BEEF-vdW run on O'3-NaNiO2 (space group C2/m) finished: theoretical energy band gap = 0.1 eV
DFT (PBEsol) run on NdN (space group Fm-3m) finished: V/N = 17 Å3/atom [experiment: volume 17.08 Å³/atom (diffraction)]
revPBE run on Tl2Hg3S4 (space group #15) (remark: it relaxed far from the starting structure) finished: cell parameter a = 13.161 angstrom, unit cell dimension b = 6.717 angstrom, cell parameter along the c axis = 16.871 angstrom, angle between the a and c axes = 111.94 degrees
HSE06 hybrid DFT run on K2PdSe10 (space group Pbam), on the r2SCAN+rVV10 structure finished: theoretical direct gap E_g^dir = 1.61 eV
HSE06 hybrid DFT run on double perovskite Cs2TlAgBr6 finished: V/N = 35 Å3/atom
revTPSS run on monoclinic molybdenum(IV) oxide finished: formation enthalpy = -1.9 eV per atom [experiment: formation enthalpy -589 kJ/mol (monoclinic)]
HSEsol, Reuss's bound, as under hydrostatic pressure run on BaV2O6·H2O (space group P212121) finished: bulk modulus B_0 = 33 GPa
PBE0 run on hexagonal MnPtGa (space group P63/mmc) finished: V/N = 15 Å3/atom [experiment: volume 15.08 Å³/atom (diffraction)]
rVV10 run on BaPd(IO3)4 (space group P1) finished: formation enthalpy = -0.8 eV per atom
RPBE run on CsCl-type caesium iodide finished: zone-center transverse-optic mode frequency ω_TO = 31.2 cm^-1 [experiment: zone-centre TO phonon 62 cm⁻¹ (infrared reflectivity oscillator fit)]
vdW-DF3-opt2 run on HgTe (space group F-43m) finished: formation enthalpy = -0.1 eV per atom [experiment: formation enthalpy -33.89 kJ/mol]
r²SCAN+rVV10 run on LiCu3TiS4 (space group #215) finished: cell parameter a = 5.444 angstrom [experiment: a = 5.506 Å (single crystal, 293 K, single-crystal X-ray diffraction)]
BEEF-vdW run on CsCl-type LaAg (space group Pm-3m) finished: bulk modulus B_0 = 48 GPa [experiment: bulk modulus 48.9 GPa (270 K, from measured elastic constants)]
r²SCAN+D4 run on bromellite (beryllium monoxide) finished: speed of sound for longitudinal waves = 12.2 km s⁻¹, transverse elastic wave velocity = 7.45 km s⁻¹, θ_D = 1291 K [experiment: longitudinal speed of sound 12.05 km/s (bromellite, polycrystal, 298 K, ultrasonic interferometry), transverse speed of sound 7059 m/s (ceramic, 99.5% pure, density 2.86 g/cm3, goniometric acoustic velocity), Debye temperature 1173 K (approximate)]
HSEsol run on orthorhombic gadolinium ferrite (remark: the highest of several in any direction) finished: wavenumber of the LO mode at the zone centre = 661 cm^-1
DFT-LDA run on A15 Mo3Al (space group #223) finished: V/N = 15 Å3/atom